Computed values

When tetragonal La$_{2}$Pt$_{5}$Si$_{2}$ (space group No. 123) is calculated with HSEsol (remark: doubtful), the density of states within about 0.2 eV of the Fermi level is 0.310 states/eV per atom.
We ran DFT (PBEsol) on monoclinic Ag$_{2}$InSbTe$_{4}$ (space group No. 5) (on the lattice of Ag2SbGaTe4) (remark: doubtful) and found that its electron effective mass is 0.25 electron masses.
When orthorhombic NiPtW$_{2}$ (space group No. 47) is calculated with LAK (remark: doubtful: it includes the strain energy of another functional's geometry), the formation energy is 0.0 eV per atom.
When rhombohedral strontium titanium trioxide (space group No. 167) is calculated with AM05, the volume is 12 Å³ per atom. Experiment gives SrTiO3 (Pm-3m) a volume of 11.85 Å³/atom (diffraction).
When trigonal OSc$_{2}$ (space group No. 164) is calculated with SevenNet-l3i5 (machine-learned potential), the bulk modulus is 105 GPa.
We ran mBEEF on zinc-blende CdS (space group F-43m) and found that its energy relative to the P3m1 structure is 0.38 meV/atom.
We ran WC on cubic F$_{6}$PbRbRh (space group No. 216) and found that its electron effective mass is 0.78 electron masses.
We ran DFT (PBEsol) on tetragonal Al$_{2}$Hg$_{5}$ (space group No. 139) (at 2.5 GPa) and found that its calculated band gap is 0.0 eV.
We ran DFT (PBEsol) on T′-La2CuO4 (space group I4/mmm) (+1.2% shear strain between [100] and [001]) and found that its density of states within about 0.2 eV of the Fermi level is 0.119 states/eV per atom and its energy relative to the unstrained cell is 0.304 meV/atom.
We ran hybrid DFT (HSE06) on Al5CoPd3Pt (space group Pmm2) and found that its calculated band gap is 0.0 eV.
We ran TM on Pt7Pd (space group Fm-3m) (+0.75% biaxial strain in the (001) plane) and found that its volume is 15 Å³ per atom.
When tetragonal BaCu$_{2}$O$_{2}$ (space group No. 141) (+3% biaxial strain in the (001) plane) is calculated with optB88-vdW, the energy relative to the unstrained cell is 7.793 meV/atom and the mean in-plane stress, positive in tension is 2.379 GPa.